DFT results

Compound, Symmetry, Case, Theory, Remark, Result, observed
scandium aluminum oxide ScAlO₃, R3c, -, DFT (LDA), -, harmonic mean of the directional hole effective masses 1.074 m₀, -
intermetallic Fe₃Sn, Fm3̄m, -, MACE-MPA-0 (machine-learned potential), -, mean atomic volume 14 A^3/atom, Fe3Sn (P63/mmc): volume 13.98 Å³/atom (diffraction)
(112̄0) ordered Mg₀.₅Zn₀.₅O surface, R3m, thickness t = 9.8 Å, HSEsol, -, calculated Eg (direct) 3.489 eV, "Mg0.5Zn0.5O (alloy, P63mc): band gap 4.5 eV (film)"
AgAl, P-6m2, -, WC, -, electronic DOS in a window of about ±0.2 eV centered on the Fermi energy 0.240 states/eV per atom; mean carrier speed at the Fermi energy 9.995 10⁵ m/s, -
strontium ruthenium lead oxide Sr₂RuPbO₆, C2/m, -, DFT-PBE, -, total magnetic moment per atom 0.2 μB/atom, -
ScNbN₂Br₂, -, "C_N (site 2 of 2) in a sheet, 12.5% C substitution", DFT-PBE, "doubtful: the moment doesn't fit the electron count, so bands are partly filled on this k-mesh", net spin magnetic moment per cell 0.559 μ_B; largest on-site spin moment 0.281 μ_B, -
bcc Ta, -, "neutral V_Ta, 32 atoms/cell", DFT-r2SCAN, -, mean radial displacement of the defect's first coordination shell (positive outward) -0.160 Å; largest host-atom relaxation distance 0.160 Å, -
molybdenum rhenium sulfide MoReS₄, Cm, -, PBE+D3(BJ), -, E_f -0.7 eV atom⁻¹, -
ordered Ba₀.₅Sr₀.₅Zr₀.₅Ti₀.₅O₃, P4₂/m, "vanadium at the Zr position, 1 in every 4 substituted", B3LYP, -, calculated energy gap between occupied and unoccupied states 3.026 eV; net spin magnetic moment per cell 1 μ_B; largest on-site spin moment 0.757 μ_B, -
(101) tetragonal Zr₂Fe surface, -, thickness t = 4.2 Å, DFT-PBEsol, -, electron work function 3.7 eV, -
ordered WS₁.₇₅Te₀.₂₅, P3m1, "Sc_W (site 4 of 4), 1 in every 12 substituted", PBE+D3(BJ), -, substitution energy E_sub -0.2 eV, -
titanium tantalum nitride TiTaN₂, P3̄m1, "neutral V_N, 36 atoms/cell", DFT-PBE, -, mean radial displacement of the defect's first coordination shell (positive outward) 0.050 Å; largest host-atom relaxation distance 0.087 Å, -
GeSi₂N₄, Pm, "neutral V_N (site 5 of 8), 28-atom cell, μi = μi(pure element)", DFT-PBEsol, -, formation energy 4.6 eV, -
(001) intermetallic Ni₃Al₄ surface, C2/m, thickness t = 4.5 Å, DFT (LDA), -, electronic DOS in a window of about ±0.2 eV centered on the Fermi energy 0.578 states/eV per atom, -
ordered AlP₀.₅As₀.₅, Cm, "Zn_Al (next to 1 As and 3 P), -3.6% (112̄0) biaxial strain ({110} of the parent cubic lattice), 1 out of 18 replaced", DFT-PBE, doubtful: it includes the strain energy of another functional's geometry, substitution energy E_sub 1.3 eV, -
α-CsPbI3, Pm-3m, -, DFT-PBE, -, electron effective mass m* 0.18 m₀, -
(112̄0) ordered Ga₀.₅Al₀.₅As surface, R3m, thickness t = 4.0 Å, BLYP, -, calculated band gap 1.9 eV, -
niobium molybdenum sulfide NbMo₃S₈, Pmm2, "neutral Nb_Mo (site 3 of 3), 24-atom cell, μi = μi(pure element)", DFT-r2SCAN, doubtful: it includes the strain energy of another functional's geometry, formation energy -0.3 eV, -
(101̄0) α-Co surface, P6₃/mmc, thickness t = 8.5 Å, SevenNet-0 (machine-learned potential), -, specific surface energy 2.0 J m⁻², "Co (β (HCP), P63/mmc): mean surface energy 2.1 J/m²"
(110) sphalerite ZnSe surface, -, thickness t = 12.2 Å, LDA+U, -, ionisation energy 6.1 eV, ionisation energy 6.82 eV ((110) face)
titanium molybdenum nitride TiMoN₂, P6̄m2, -, DFT-PBE, doubtful: it includes the strain energy of another functional's geometry, E_f -1.1 eV atom⁻¹, -
Ni3Cu3Al2, R-3m, "(11-20) surface, 8.1 Å film", DFT-PBE, -, specific surface energy 1.6 J m⁻², -
intermetallic Mg₃Sn, -, "(0001) thin film, thickness ~13 Å, In replacing the outermost Mg atoms", DFT-PBEsol, -, electron work function 4.0 eV, -
Ag3Cd, P63/mmc, "(0001) surface, 9.6 Å film", revPBE, doubtful, electronic DOS in a window of about ±0.2 eV centered on the Fermi energy 0.318 states/eV per atom, -
ZnSiCS, R3m, "sheet, 1 layer", PBE+D3(BJ), doubtful, electron work function 3.9 eV, -
In2AsSb, P3m1, "(11-20) surface, 6.7 Å film", DFT-PBEsol, -, CBM depth below vacuum 4.3 eV, -
Ga8Se5S3, Cm, -, PBE+D3(BJ), -, calculated Eg (direct) 1.056 eV, -
InBi, P4/nmm, "Sn substituting for Bi, 6.25% Sn", DFT-PBEsol, -, electronic DOS in a window of about ±0.4 eV centered on the Fermi energy 0.394 states/eV per atom, -
(112̄0) 2H-AlN surface, -, thickness t = 6.3 Å, MEAM (force field), -, specific surface energy 1.8 J m⁻², -
antifluorite Mg2Ge, Fm-3m, "Al substituting for Ge, 1 in 8", DFT-r2SCAN, "doubtful: the moment doesn't fit the electron count, so bands are partly filled on this k-mesh", net spin magnetic moment per cell 0.717 μ_B; largest on-site spin moment 0.060 μ_B, -
(010) ordered Si₀.₇₅Ge₀.₂₅ surface, Imm2, H-terminated 12.9 Å slab, DFT (LDA), -, ionisation energy 4.5 eV, -
(010) ordered PbS₀.₅Te₀.₅ surface, C2/m, thickness t = 11.0 Å, DFT-PBEsol, -, ionisation energy 4.5 eV, -